Simulation summary

La4Zn3Ga (space group R-3m) / PBEsol / elastic tensor component C33: 106.2 GPa / elastic tensor component C44: 23.42 GPa / Hill-averaged Poisson ratio: 0.283 / polycrystalline longitudinal sound velocity: 3.652 km/s / polycrystalline transverse sound velocity: 2.008 km/s / Debye temperature from elastic constants: 227.3 K
Pb3Au (space group I-42m, No. 121) / HSE06 (remark: doubtful: it includes the strain energy of another functional's geometry) / heat of formation: -0.05 eV/atom; vs experiment: formation enthalpy = -6.399 kJ/mol, or -0.01658 eV/atom (298 K, drop solution calorimetry in liquid lead)